Calculated properties

| Compound | Symmetry | Case | experiment | Theory | Remark | Result |
|---|---|---|---|---|---|---|
| Ti2AlC MAX phase | P63/mmc | - | - | revPBE | - | volume 14 Å3/atom |
| PbCl2-type thorium disulfide | - | - | formation enthalpy = -149.3 kcal/mol, or -2.158 eV/atom (298 K, emf) | vdW-DF3-opt2 | - | enthalpy of formation -2.1 eV per atom |
| NaCrSi2O6 | C2/c | - | - | vdW-DF3-opt2 | - | enthalpy of formation -2.6 eV per atom |
| titanium(III) oxychloride (TiOCl) | Pmmn | - | - | r²SCAN | - | E_coh 5.57 eV per atom |
| wurtzite zinc oxide | P63mc | - | electronic permittivity = 3.7 (wurtzite, 298 K) | RPBE | - | high-frequency dielectric constant 5.13 |
| paratellurite (tellurium dioxide) | - | - | volume = 14.70 Å³/atom (diffraction) | HSE06+D3 | - | volume 14 Å3/atom |
| NaInSe2 | R-3m | - | volume = 23.79 Å³/atom (diffraction) | r2SCAN+D3 | - | volume 24 Å3/atom |
| rock-salt cesium fluoride | Fm-3m | - | shear modulus = 9.61 GPa (NaCl structure, polycrystal, 298 K, Voigt-Reuss-Hill average of single-crystal constants, from single-crystal elastic constants), Young's modulus = 25.41 GPa (NaCl structure, polycrystal, 298 K, Voigt-Reuss-Hill average of single-crystal constants, from single-crystal elastic constants), Poisson's ratio = 0.323 (NaCl structure, polycrystal, 298 K, Voigt-Reuss-Hill average of single-crystal constants, from single-crystal elastic constants), C11 = 50.8 GPa (300 K), C12 = 13.8 GPa (NaCl structure) | revTPSS | - | aggregate shear modulus 9.66 GPa; aggregate Young's modulus 25.2 GPa; orientation-averaged Poisson's ratio 0.302; C11 39.9 GPa; C12 11.8 GPa; C13 11.8 GPa |
| scheelite-type zirconium germanate | - | - | volume = 10.41 Å³/atom (diffraction) | rVV10 | - | volume 11 Å3/atom |
| YbAgGe | P-62m | - | - | SCAN | - | K_0 81 GPa |
| antifluorite beryllium carbide | - | - | Young's modulus = 313.81 GPa (293 K), Poisson's ratio = 0.1 (ceramic, 298 K, hot pressed, 92% dense, 90-96% pure) | PBE+D3 | - | aggregate shear modulus 252 GPa; aggregate Young's modulus 543 GPa; orientation-averaged Poisson's ratio 0.0772; C11 603 GPa; C12 19.4 GPa; C13 19.4 GPa |
| Bi4GeTe7 | P-3m1 | at the r2SCAN+rVV10 geometry | band gap = 0.17 eV (layered, alternating Bi2Te3 quintuple and GeBi2Te4 septuple layers, PbBi4Te7 type, single crystal, 23 K, ARPES) | G0W0 and the Wannier-Mott model, for the lowest exciton, which may be dark or indirect | with the binding by the Wannier–Mott model | calculated E_g (optical) 0.99 eV |
| chromium germanium carbide MAX phase | - | - | - | HSE06+D3 | - | spin contribution to the Cr magnetic moment 2.30 μB |
| rutile MgF2 | P42/mnm | - | a = 4.64, c = 3.06 Å (rutile) | PBE+D3 | - | a-axis length 4.658 Å; lattice constant c 3.076 Å |
| inverse spinel cobalt ferrite | Imma | - | - | PBE+U | - | spin contribution to the Co magnetic moment 2.51 μB; spin contribution to the Fe magnetic moment 3.87 μB |
| calcium tantalum oxynitride (CaTaO2N) | Pmc21 | using the r²SCAN-relaxed structure | CaTaO2N (alloy, Pnma): band gap = 2.44 eV | QSGW | - | calculated bandgap 3.5 eV |